compound; symmetry; case; functional; remark; theoretical band gap [eV]; experiment
InN; No. 136; -; r2SCAN+D3(BJ); -; 0.18; InN (phase not stated): band gap 0.7 eV (typical value)
ordered RhAs0.5Sb0.5; No. 14; -; HSE; -; 0.00; -
C1b MnRhSb; -; -; HSE; -; 0.00; -
MgHf2Pt4Zn; R-3m; -; HISS; -; 0.00; -
Pd4P; I41/a; (001) surface, 11.1 Å film; HSE; -; 0.00; -
Ba2PdPH; P21/m; (100) surface, 13.0 Å film; HSE; -; 0.68; -
SrLa2; No. 164; (10-10) surface plane, 16.4 Å slab; GGA-PBEsol; -; 0.00; -
chalcopyrite AgInSe2; -; (110) surface plane, 6.4 Å slab; HSE; -; 2.28; bulk AgInSe2 (chalcopyrite, I-42d): band gap 1.2 eV (direct)
LaYBC2; No. 107; (100) surface plane, 11.2 Å slab; HSE; -; 0.00; -
CdZn2STe2; No. 119; (100) surface plane, 8.4 Å slab; GGA-PBEsol; -; 1.16; -
Hf3CuC; No. 63; -; GGA-PBEsol; -; 0.00; -
Sc3FeC4; No. 71; (010) surface plane, 8.6 Å slab; r²SCAN; -; 0.00; bulk Sc3FeC4 (Immm): band gap 0 eV (a metal, no gap)
RuIr2NiAl4; P4mm; -; SOGGA; -; 0.00; -
MoVSeTe3; No. 12; nanosheet, 3 monolayers; r2SCAN+rVV10; -; 0.00; -
CdZn3Se3Te; Imm2; -; HSE; -; 1.47; -
TeSe2; No. 5; nanosheet, 2 monolayers; HISS; -; 2.48; -
Rh2PdSi2; No. 127; -; r2SCAN+D3(BJ)-ATM; -; 0.00; -
Ni4Si; No. 87; (110) surface plane, 3.8 Å slab; GGA-PBEsol; -; 0.00; -
Ca2MgSe3; No. 71; (100) surface plane, 8.1 Å slab; HISS; -; 2.65; -
Mg2Zn3Al2; -; (010)-oriented film, slab thickness of about 10 Å, indexed in the ordered cell, Mg atoms nearest the surface replaced with Ag; HSE; -; 0.00; -
ZrS3; No. 11; nanosheet, 2 monolayers; HSE06@PBE; -; 2.16; bulk ZrS3 (P21/m): band gap 2.0 eV (roughly, at an unstated temperature)
MgZrRhIn; F-43m; -; HSE; -; 0.73; -
Nb2Ti3C5; No. 12; -; GGA-PBEsol; -; 0.00; -
V3Cu; No. 65; -; HSE; -; 0.00; -
B27-TiB; -; (110) surface plane, 8.1 Å slab; HSE; -; 0.00; bulk TiB (Pnma): band gap 0 eV (a metal, no gap)
MnFe4Ni; No. 38; (010) surface plane, 7.1 Å slab; r²SCAN; -; 0.00; -
Ir6NiGa5; No. 71; (001) surface plane, 6.4 Å slab; PBEsol+DMFT; -; 0.00; -
BaZn2Al2Ga3; Cm; -; HSEsol; -; 0.00; -
Os3O6Br5Cl; No. 42; -; vdW-DF-cx; -; 0.00; -
AgAlTe2; P-4m2; -; GGA-PBEsol; -; 0.57; AgAlTe2 (chalcopyrite, I-42d): band gap 2.27 eV (direct)
Nb2VW; No. 225; (110) surface plane, 6.7 Å slab; HSE12s+SOC; -; 0.00; -
Rb2CoO3; No. 64; -; HSE; "not the ground state; doubtful"; 1.92; -